{"compound": "Al8NP7", "space_group": "P-4m2", "system": "neutral Al vacancy (next to 4 P), 64-atom cell, from the pure elements", "method": "MS2", "remark": "doubtful: it includes the strain energy of another functional's geometry", "E_form [eV]": 5.57}
{"compound": "Ta-Sn compound Ta3Sn", "space_group": "Pm-3n", "system": "Be_Sn center, site fraction 1/8", "method": "r2SCAN", "substitution energy E_sub [eV]": 1.31}
{"compound": "Mn-Co-Pt-Ni compound Mn3Co2Pt2Ni5", "space_group": "Pm", "system": "Ag_Pt center (next to 4 Co, 4 Mn, 2 Ni and 2 Pt), site fraction 1/4", "method": "GAM", "N(E) within ~0.4 eV of EF [states/eV per atom]": 0.992, "spin polarization near the Fermi level [%]": -53.59, "net spin magnetisation per cell [μB]": 35.73, "largest local magnetic moment (spin contribution) [μB]": 3.591}
{"compound": "Ru3RhAl4", "space_group": "P4/mmm", "system": "Zn substituting for Al (next to 4 Rh and 4 Ru), 1 in 16", "method": "rVV10", "N(E) within ~0.4 eV of EF [states/eV per atom]": 0.652}
{"compound": "Ni-Co-Cu compound Ni5Co5Cu", "space_group": "Cm", "method": "r2SCAN", "remark": "doubtful: it includes the strain energy of another functional's geometry", "E_f [eV per atom]": 0.02}
{"compound": "Sn3Ge11Si2", "space_group": "P3m1", "system": "neutral Sn vacancy (site 2 of 3), 48-atom cell", "method": "WC", "remark": "doubtful: the moment doesn't fit the electron count, so bands are partly filled on this k-mesh", "net spin magnetisation per cell [μB]": 0.660, "largest local magnetic moment (spin contribution) [μB]": 0.210}
{"compound": "TiCo4Al5", "space_group": "P4/mmm", "method": "r2SCAN", "cell length a [Å]": 2.812, "unit-cell edge length c [Å]": 15.43}
{"compound": "zirconium gallium carbide (Zr10Ga6C)", "space_group": "P-31m", "system": "neutral B_i center, 34-atom host supercell, chemical potentials taken from the elemental phases", "method": "r2SCAN", "E_form [eV]": -1.10}
{"compound": "B2 ScAg", "space_group": "Pm-3m", "system": "(110) surface, 9.6 Å film", "method": "PBEsol", "calculated band gap [eV]": 0.00}
{"compound": "Ti3IrRhIn3", "space_group": "P-6", "system": "neutral Ti vacancy, 24-atom cell", "method": "r2SCAN", "N(E) within ~0.4 eV of EF [states/eV per atom]": 0.569}
{"compound": "Sn2Ge4Te3S3", "space_group": "Pm", "method": "PBEsol", "density [g/cm3]": 5.548, "average distance from each atom to its closest neighbor [Å]": 2.545, "cell length a [Å]": 6.070, "lattice parameter b [Å]": 3.931, "unit-cell edge length c [Å]": 12.71, "angle between the a and c axes of the conventional cell [deg]": 96.57}
{"compound": "Ru-Ni compound RuNi", "space_group": "P3m1", "system": "(11-20) slab, 6.6 Å thick", "method": "r2SCAN", "E_surf [J/m²]": 2.91}
{"compound": "double perovskite LiLa2MoO6", "system": "S_O center (site 2 of 3), site fraction 1/24", "method": "HSE06", "calculated maximum gap around the Fermi energy [eV]": 1.804, "calculated energy separation between the highest filled and lowest empty states [eV]": 1.804, "net spin magnetisation per cell [μB]": 4, "largest local magnetic moment (spin contribution) [μB]": 0.565}
{"compound": "Y-Au-Al compound Y5Au4Al", "space_group": "P4/mmm", "system": "(110) slab, 5.0 Å thick", "method": "HSE06", "calculated band gap [eV]": 0.00}
{"compound": "rubidium antimonide (RbSb)", "space_group": "P212121", "system": "(001) slab, 12.7 Å thick", "method": "r2SCAN", "conduction band minimum below the vacuum level [eV]": 1.16}
{"compound": "Hf-Co-Ga compound Hf3Co2Ga4", "space_group": "P3", "method": "HISS", "N(E) within ~0.4 eV of EF [states/eV per atom]": 0.316}
{"compound": "awaruite (Ni3Fe)", "lab value": "volume 11.14 Å³/atom (diffraction)", "method": "PBEsol", "cell volume per atom [Å³ per atom]": 10.6}
{"compound": "lutetium gold antimonide (Lu3Au3Sb4)", "space_group": "I-43d", "system": "Hf_Lu center, site fraction 1/12", "method": "HSE06", "calculated maximum gap around the Fermi energy [eV]": 0.849, "calculated energy separation between the highest filled and lowest empty states [eV]": 0.000}
{"compound": "BaSnO3", "space_group": "R-3", "lab value": "BaSnO3 (cubic perovskite, Pm-3m): smallest direct gap 3.57 eV (single crystal, 300 K, STEM-EELS)", "method": "HSE06", "calculated minimum vertical band gap [eV]": 4.907}
{"compound": "LiNbTe2", "space_group": "P63/mmc", "system": "neutral Nb-on-Te antisite, 32-atom cell", "method": "DD-r²SCANH", "calculated maximum gap around the Fermi energy [eV]": 0.568, "calculated energy separation between the highest filled and lowest empty states [eV]": 0.568, "net spin magnetisation per cell [μB]": 1, "largest local magnetic moment (spin contribution) [μB]": 0.582}
{"compound": "In4Ga4N7As", "space_group": "Pm", "method": "r2SCAN", "cell length a [Å]": 6.016, "lattice parameter b [Å]": 3.398, "unit-cell edge length c [Å]": 11.44, "angle between the a and c axes of the conventional cell [deg]": 90.34}
{"compound": "Ru-Rh-Ni-Al compound RuRh2NiAl4", "space_group": "Amm2", "system": "Co_Ni center, site fraction 1/4", "method": "r2SCAN", "cell length a [Å]": 4.154, "lattice parameter b [Å]": 5.949, "unit-cell edge length c [Å]": 8.309, "average distance from the dopant site to its 8 nearest neighbors [Å]": 2.523, "relative variation of the volume per atom [%]": -0.225}
{"compound": "CsSrBr3 (cesium strontium bromide)", "space_group": "R3c", "system": "(11-20) slab, 16.7 Å thick", "method": "PBEsol", "conduction band minimum below the vacuum level [eV]": 2.46}
{"compound": "Fe6PdNi5", "space_group": "Cmmm", "system": "(010) surface, 5.3 Å film", "method": "EAM (force field)", "E_surf [J/m²]": 1.70}